formula  symmetry  case  functional  volume per atom [Å³/atom]  expt.
Hf$_{3}$TiAl$_{2}$C$_{2}$  #187  -  r2SCAN meta-GGA  15.9  -
K$_{2}$TaNbO$_{6}$  #160  +4.5% biaxial strain in the (0001) plane  PET-OMAD-S (machine-learned potential)  13.6  -
BaSrBi  I4/mmm  -2% biaxial strain in the (001) plane  SevenNet-0 (machine-learned potential)  42.0  -
rocksalt ZrC  -  +4.5% uniaxial strain along [001]  RPBE  13.6  unstrained ZrC (Fm-3m): volume = 12.98 Å³/atom (298 K, diffraction)
Pb$_{2}$ZrSnO$_{6}$  #123  at 16 GPa  r2SCAN meta-GGA  13.0  -
Fe$_{9}$CoPtPd  #6  -  EAM (force field)  11.8  -
NiAu$_{2}$Sn  #216  -  MACE-MPA-0 (machine-learned potential)  17.3  -
HgCd$_{2}$S$_{2}$Se  #156  -  DFT-LDA  25.4  -